Within MACE-MPA-0 (machine-learned potential), PbGe4Si in P3m1 is found to have a volume of 25 Å³ per atom. Within GGA-PBEsol, TiSi₃C₄ in Pmm2 (ε_biax = +1% in the (001) plane) is found to have a volume of 11 Å³ per atom. BaPb2F6 in Immm (at 2.5 GPa) was studied in PET-OMat-S (machine-learned potential), where its volume equals 18 Å³ per atom. BaHfBi₂ in R3̄m (ε_biax = +2% in the (0001) plane) was studied in PET-OMat-S (machine-learned potential), where its volume equals 35 Å³ per atom. SrAgLaIn in P4mm was studied in LAK, where its volume equals 32 Å³ per atom. Within r2SCAN+rVV10, WPd₃ in P6₃/mmc is found to have a volume of 15 Å³ per atom. Y₂InTaO₇ in Ama2 was studied in r²SCAN, where its volume equals 13 Å³ per atom. In₄N₃Sb in P3m1 was studied in GGA-PBEsol, where its volume equals 19 Å³ per atom. Within GGA-PBEsol, BaPtSb2 in P2/m is found to have a volume of 28 Å³ per atom. Within r2SCAN+rVV10, TaPd₂ in Immm (ε_biax = -2.25% in the (100) plane) is found to have a volume of 15 Å³ per atom. Experimentally, unstrained TaPd2 (Immm) has a volume of 15.36 Å³/atom (diffraction). Within N12, Sr₂Ag₂Se₃ in C2/m is found to have a volume of 25 Å³ per atom. Hg2Zn3SSe4 in R3m (+3.6% biaxial strain in the (11-20) plane) was studied in GGA-PBEsol, where its volume equals 25 Å³ per atom. Ba2YAg5S6 in C2/m (-0.5% biaxial strain in the (010) plane) was studied in GGA-PBEsol, where its volume equals 22 Å³ per atom. RhP in Pnma was studied in GGA-PBEsol, where its volume equals 14 Å³ per atom. CaPdZnGa₂ in I4̄m2 was studied in LDA, where its volume equals 18 Å³ per atom. TiRh3 in Pm-3m (+1.5% uniaxial strain along [001]) was studied in PET-OMAD-S (machine-learned potential), where its volume equals 14 Å³ per atom. Measurements on unstrained TiRh3 (Pm-3m) find a volume of 13.96 Å³/atom (diffraction).